First-principles data

Task: estimate the r²SCAN result for ThAlGe (Cmcm).
Answer: formation energy -0.61 eV atom⁻¹

Q: What does r²SCAN give for the (110) surface of Mg3Al2 (P4132)?
A: The electron work function is 3.70 eV.

Task: estimate the r²SCAN result for lead-tin yellow type I (Pbam).
Answer: magnetization M 0.00 μ_B/atom

Task: estimate the r2SCAN+rVV10 result for Mo2SeS3 (P21/m).
Answer: formation energy -0.93 eV atom⁻¹

Task: estimate the r2SCAN+rVV10 result for Sr4AlTi2NbO12 (I4/mmm).
Answer: magnetization M 0.00 μ_B/atom

Q: What does HSE give for CaMnO3 (Pnma)?
A: The atomic volume is 10.2 Å3/atom.

Task: estimate the r²SCAN result for PbZr₁₅O₃₂ (P1).
Answer: modulus of rigidity 86 GPa and tensile modulus 223 GPa

Task: estimate the a learned potential, on slabs that it relaxed and DFT didn't result for NdMnO4 (I41/amd).
Answer: average surface energy of the equilibrium crystal shape from slabs relaxed with a machine-learned potential rather than DFT 0.77 J/m^2, fractional contribution of the dominant facet family to the Wulff surface area, using MLFF-relaxed rather than DFT-relaxed slabs 68 %, equilibrium morphology flatness from MLFF-optimised slabs without DFT re-optimisation 1, Wulff shape elongation (MLIP-relaxed slabs, no DFT relaxation) 1.92 and sphericity Ψ of the Wulff construction from slabs optimized with a machine-learned interatomic potential and not with DFT 0.83

Q: What does r2SCAN+rVV10 give for the (210) facet of SrGa₂As₂ (P2/m)?
A: The IP is 3.74 eV.

Q: What does r²SCAN give for the (303̄1) facet of HoY₃ (P6₃/mmc)?
A: The electron work function is 3.16 eV.

Q: What does HSE give for Ga₈O₅(BO₄)(BO₃)₃ (Cm)?
A: The minimum vertical separation between the two lowest conduction bands near the CBM (HSE06, up to 5 eV) is 1.86 eV.

Q: What does r2SCAN+rVV10 give for copper germanium telluride (Imm2) (remark: 50% if the elements aren't told apart)?
A: The dominant facet family's share of the equilibrium crystal shape (ECS) area is 31 %.

Q: What does r²SCAN give for perovskite-type SmRh₃B?
A: The atomic volume is 14.9 Å3/atom.
Measurements on SmRh3B (Pm-3m) find a volume of 14.76 Å³/atom (diffraction).

Task: estimate the r²SCAN result for Hf₂NiGa₃ (Cm).
Answer: atomic volume 16.1 Å3/atom

Q: What does r²SCAN give for Ba2Pt5Ge3 (Ibam)?
A: The atomic volume is 21.0 Å3/atom.

Q: What does HSE give for CuIn₃P₂Te₂ (P4̄m2)?
A: The computed energy band gap is 0.75 eV.

Task: estimate the r²SCAN result for the (110) surface of MgHfCu4 (F-43m).
Answer: surface energy γ 1.76 J/m^2

Task: estimate the r2SCAN+U result for lead cobalt tungstate (C2/m).
Answer: atomic volume 12.8 Å3/atom

Task: estimate the GGA-PBEsol result for the (010) facet of Hf₄NiGe₄ (Pnma) (non-spin-polarized).
Answer: electron work function 4.61 eV

Q: What does r²SCAN give for LaCu5In (Pnnm)?
A: The bulk elastic modulus is 104 GPa.

Task: estimate the GGA-PBEsol result for Ti₂Te (Pnma).
Answer: modulus of rigidity 61 GPa and tensile modulus 156 GPa

Q: What does r²SCAN give for the (001) facet of NdCo₉Ga₄ (I4/mcm)?
A: The surface energy γ is 1.75 J/m^2.

Q: What does r²SCAN give for the (1̄13) facet of Fe₂Co₁₃ (P1̄) (remark: on (−113), nearest to Co)?
A: The r2SCAN energy of H₂O fragments coadsorbed on neighboring sites is -1.47 eV.

Q: What does r2SCAN+rVV10 give for the (311) surface of Tl3VSe2S2 (Fmm2)?
A: The surface energy γ is 0.34 J/m^2.